When 2H-CuGaO2 in P63/mmc (+2% (0001) biaxial strain) is calculated with GGA-PBE, the lattice constant a is 3.082 Å, the lattice constant c is 11.47 Å, the density is 5.815 g/cm³, the mean distance to the nearest neighbour is 1.912 Å, the shortest distance from Ga to its first shell of neighbours is 2.041 Å and the longest distance from Ga to its first shell of neighbours is 2.041 Å. As measured, unstrained CuGaO2 (R-3m) has a density of 6.034 g/cm³ (X-ray).
We ran GGA-PBE on TaSi3C2Ge2 in Pm (-0.8% [100] uniaxial strain) and found that its lattice constant a is 5.088 Å, its lattice constant b is 3.002 Å, its lattice constant c is 7.636 Å, its density is 6.186 g/cm³, its mean distance to the nearest neighbour is 2.053 Å and its shortest distance from C to its first shell of neighbours is 1.806 Å.
We ran GGA-PBE on α-BiB3O6 (+1.5% (100) biaxial strain) and found that its lattice constant a is 6.805 Å, its lattice constant c is 6.797 Å, its density is 4.420 g/cm³, its mean distance to the nearest neighbour is 1.458 Å, its shortest distance from B to its first shell of neighbours is 1.344 Å and its longest distance from B to its first shell of neighbours is 1.508 Å. Experiment gives BiB3O6 (monoclinic, C2) a = 7.116, b = 4.993, c = 6.508 Å (crystal structure from earlier work, on the paper's own axes). Experiment gives unstrained BiB3O6 (C2) a density of 4.896 g/cm³.
When MnGaF5 in Cmcm is calculated with PBE+U, the lattice constant a is 3.792 Å, the lattice constant b is 10.24 Å and the lattice constant c is 9.839 Å.
We ran GGA-PBEsol on FeCo2Pt in Pmm2 (+1.6% uniaxial strain along [010]) and found that its lattice constant a is 2.612 Å, its lattice constant b is 4.205 Å, its lattice constant c is 4.382 Å, its density is 12.73 g/cm³, its mean distance to the nearest neighbour is 2.507 Å and its shortest distance from Fe to its first shell of neighbours is 2.474 Å.
We ran r2SCAN meta-GGA on BaPbZr2O6 in Amm2 (at 3 GPa) and found that its lattice constant a is 8.312 Å, its lattice constant b is 5.880 Å, its lattice constant c is 5.937 Å, its density is 7.130 g/cm³, its mean distance to the nearest neighbour is 2.163 Å and its change in volume is -1.905 %.
When NbPtS4 in C2/m (at 1 GPa) is calculated with PBE+D3(BJ), the lattice constant a is 12.23 Å, the lattice constant b is 3.468 Å, the lattice constant c is 5.933 Å, the density is 6.268 g/cm³, the mean distance to the nearest neighbour is 2.422 Å and the shortest distance from Nb to its first shell of neighbours is 2.448 Å.
When cadmoselite (CdSe) is calculated with GGA-PBE, the lattice constant a is 4.387 Å, the lattice constant c is 7.160 Å, the density is 5.325 g/cm³ and the mean distance to the nearest neighbour is 2.685 Å. In the lab, CdSe (P63mc) shows a = 4.3, c = 7.002 Å (wurtzite) and a density of 5.655 g/cm³ (hexagonal, single crystal, 298 K).
When Pb2HfTiO6 in Pmm2 (+2.4% (100) biaxial strain) is calculated with GGA-PBE, the lattice constant a is 3.994 Å, the lattice constant b is 8.208 Å, the lattice constant c is 4.400 Å, the density is 8.483 g/cm³, the mean distance to the nearest neighbour is 2.056 Å and the shortest distance from O to its first shell of neighbours is 1.745 Å.
We ran GGA-PBE on FeCoB2 in P21/m and found that its lattice constant a is 3.960 Å, its lattice constant b is 3.009 Å, its lattice constant c is 5.273 Å, its density is 7.211 g/cm³, its mean distance to the nearest neighbour is 1.959 Å and its β of the conventional cell is 90.72 °.
When a sheet of MoReS4 is calculated with GGA-PBEsol, the lattice constant a is 3.086 Å, the lattice constant b is 5.459 Å, the mean distance to the nearest neighbour is 2.378 Å and the height between the outermost atoms is 3.293 Å.
When HfZrN2 in P-3m1 (-1.5% [11-20] uniaxial strain) is calculated with r2SCAN meta-GGA, the lattice constant a is 3.157 Å, the lattice constant c is 10.93 Å, the density is 10.58 g/cm³, the mean distance to the nearest neighbour is 2.255 Å, the shortest distance from N to its first shell of neighbours is 2.243 Å and the longest distance from N to its first shell of neighbours is 2.306 Å.
When Ti3CoPd2Ge3 in Amm2 (-2% uniaxial strain along [001]) is calculated with GGA-PBE, the lattice constant a is 3.779 Å, the lattice constant b is 11.48 Å, the lattice constant c is 6.254 Å, the density is 7.748 g/cm³, the mean distance to the nearest neighbour is 2.485 Å and the shortest distance from Ti to its first shell of neighbours is 2.655 Å.
When LaRh3Co3Sn4 in P-6m2 is calculated with GGA-PBE, the lattice constant a is 7.557 Å and the lattice constant c is 4.003 Å.
We ran GGA-PBE on InGaPAs in P-4m2 (-2.4% (110) biaxial strain) and found that its lattice constant a is 4.125 Å, its lattice constant c is 11.46 Å, its density is 4.950 g/cm³, its mean distance to the nearest neighbour is 2.482 Å, its shortest distance from Ga to its first shell of neighbours is 2.426 Å and its longest distance from Ga to its first shell of neighbours is 2.472 Å.
When VSi in Cmmm is calculated with GGA-PBE, the lattice constant a is 3.270 Å, the lattice constant b is 4.264 Å, the lattice constant c is 3.731 Å, the density is 5.044 g/cm³, the mean distance to the nearest neighbour is 2.481 Å and the shortest distance from V to another atom is 2.481 Å.